RbBO2 (R-3c, #167) by BEEF-vdW => length of lattice vector a 13.455 Å, c-axis lattice parameter 7.967 Å; vs lab value: a = 13.21, c = 7.78 Å
Ba3GeS5 (Pnma, #62) by r²SCAN0 => computed direct gap E_g^dir 4.32 eV; vs lab value: band gap = 3.0 eV (orthorhombic, single crystal)
intermetallic IrSn2 (Fm-3m, #225) by r²SCAN+D3 => average volume per atom 21 Å^3/atom; vs lab value: volume = 21.22 Å³/atom (diffraction)
Cs2CuCl4 (Pnma) by r²SCANh => local spin moment on Cu 0.64 μB
GdFeO3 (Pnma) by GGA-PBE => ε_s 60
orpiment (As2S3), based on the r²SCAN-rVV10 crystal structure by CAM-B3LYP => computed direct gap E_g^dir 5.73 eV; vs lab value: As2S3 (phase not stated): smallest direct gap = 2.9 eV (single crystal, 10 K, strong direct-transition edge, optical absorption)
marcasite-type RuSb2 (Pnnm, #58) by r²SCAN, corrected for spin-orbit coupling => ΔH_f -0.3 eV per atom; vs lab value: formation enthalpy = -50.4 kJ/mol (give or take 0.016, by direct synthesis calorimetry)
L12 Fe3Pt (Pm-3m, #221) by GGA-PBEsol => ΔH_f 0.0 eV per atom
geikielite (MgTiO3) (R-3) by r²SCANh => incompressibility 184 GPa; vs lab value: bulk modulus = 161 GPa (single crystal, high-pressure single-crystal X-ray diffraction)
B1 RbCl by r²SCAN+rVV10, Reuss's bound at 300 K => incompressibility 16 GPa; vs lab value: bulk modulus = 15.6 GPa (NaCl structure, 298 K, adiabatic)
wolframite InTaO4 (P2/c) by vdW-DF3-opt2 => length of lattice vector a 4.851 Å, cell parameter along the b axis 5.827 Å, c-axis lattice parameter 5.186 Å, crystallographic angle β 91.26 °; vs lab value: a = 4.826, b = 5.775, c = 5.155 Å (wolframite, powder XRD, on the paper's own axes)
cubic perovskite CsCaCl3 (Pm-3m) by vdW-DF2 => length of lattice vector a 5.480 Å; vs lab value: a = 5.396 Å (perovskite)
iron phosphide (Fe2P) (P-62m, #189) by vdW-DF2 => ΔH_f -0.2 eV per atom; vs lab value: formation enthalpy = -160.2 kJ/mol (298 K)
intermetallic CeSn3 (Pm-3m, #221) by revPBE => average volume per atom 27 Å^3/atom; vs lab value: volume = 26.14 Å³/atom (diffraction)
CsCl-type CsI by B3LYP => ε_s 10; vs lab value: static permittivity = 6.31
cesium copper zirconium sulfide (CsCuZrS3) (Cmcm, #63) by HSE => computed VBM–CBM gap 1.6 eV; vs lab value: band gap = 1.42 eV (diffuse reflectance)
cadmium phosphide (CdP4) (P21/c, #14) by BLYP => length of lattice vector a 5.475 Å, cell parameter along the b axis 5.340 Å, c-axis lattice parameter 7.911 Å, crystallographic angle β 100.45 °; vs lab value: a = 5.27, b = 5.19, c = 7.66 Å (X-ray diffraction, on the paper's own axes)
osmium selenide (OsSe2) (Pa-3, #205) by HSEsol => length of lattice vector a 5.898 Å; vs lab value: a = 5.945 Å (pyrite type)
tetragonal CsPb2Br5, based on the r²SCAN-rVV10 crystal structure by QSGW => computed direct gap E_g^dir 5.98 eV
lithium zinc germanide (Li2ZnGe) (F-43m, #216) by optB86b-vdW => ΔH_f -0.3 eV per atom
C49 ZrSi2 by OFR2 => shear modulus of a randomly oriented polycrystal 97.6 GPa, tensile modulus (isotropic) 236 GPa, effective isotropic Poisson ratio 0.209, C11 257 GPa, C12 84.6 GPa, C13 96.5 GPa; vs lab value: Young's modulus = 234.8 GPa (orthorhombic), Poisson's ratio = 0.22
cubic BAs by r²SCANh => ΔH_f -0.1 eV per atom
xenotime HoPO4 by HSEsol => length of lattice vector a 6.818 Å, c-axis lattice parameter 5.946 Å; vs lab value: a = 6.891, c = 6.031 Å (zircon)
CdI2-type NiTe2 by rVV10 => net magnetization 0.0 μB per atom
layered LiCoO2 (R-3m, #166) by vdW-DF2 => C33 209 GPa, C44 45.3 GPa, C66 117 GPa
γ-CuI (F-43m), on the r2SCAN+rVV10 structure by CAM-B3LYP => computed VBM–CBM gap 5.5 eV; vs lab value: band gap = 3.12 eV (γ, zincblende, 0 K, direct)
CdCl2-type CoCl2 (R-3m), on the r2SCAN+U+rVV10 structure by B3LYP (remark: it relaxed far from the starting structure) => computed VBM–CBM gap 4.0 eV; vs lab value: optical gap = 3.35 eV (single crystal, charge-transfer absorption edge)
rock-salt RbF (Fm-3m) by r²SCANh => C33 66.0 GPa, C44 9.3 GPa, C66 9.3 GPa; vs lab value: C44 = 9.25 GPa (300 K)
GaBr3 (P21/c) by r²SCAN => ΔH_f -0.9 eV per atom; vs lab value: GaBr3 (phase not stated): formation enthalpy = -92.4 kcal/mol (298 K)
manganese boride (Mn3B4) (Immm, #71) by vdW-DF2 => average volume per atom 8 Å^3/atom; vs lab value: volume = 8.24 Å³/atom (diffraction)
Rb4Ge(P2Se6)2 (Pca21) by HSE => ΔH_f -0.6 eV per atom
AlB2-type CrB2 by revTPSS => average volume per atom 8 Å^3/atom; vs lab value: volume = 7.82 Å³/atom (diffraction)